formula & space group & functional & bulk modulus [GPa] & observed \\
\hline
AlB2-type VB2 & - & r²SCAN & 296 & bulk modulus = 286 GPa \\
ReO3F & P2/c, monoclinic & r2SCAN+rVV10 & 21 & - \\
Se2S & P2/c & r2SCAN+rVV10 & 17 & - \\
Ga4WO6Se2 & Pm, monoclinic & r2SCAN+rVV10 & 90 & - \\
NbIn7S2 & P-3m1, trigonal & r²SCAN & 42 & - \\
PdPt2P6 & P2_1/c, monoclinic & r2SCAN+rVV10 & 183 & - \\
Li2TiS3 & C2/m, monoclinic & r²SCAN & 54 & - \\
AlSiO2N & Cc & r²SCAN & 119 & - \\
CaO2 & P3121 & r2SCAN+rVV10 & 106 & - \\
BaLa2MnS5 & I4/mcm, tetragonal & r²SCAN & 59 & - \\
W5B4C3 & P-6m2, hexagonal & r²SCAN & 364 & - \\
Ca2N & Pbcn, orthorhombic & r²SCAN & 55 & Ca2N (R-3m): bulk modulus = 45 GPa (synchrotron powder XRD in a diamond-anvil cell at room temperature) \\